formula & symmetry & case & functional & result & observed \\
\hline
GeP & C2/m & 2D sheet, 2-layer & PBE0@PBE & ionization energy 5.4 eV & - \\
Pt & - & - & RPBE & atomic volume 16 Å3/atom & volume = 15.09 Å³/atom (diffraction) \\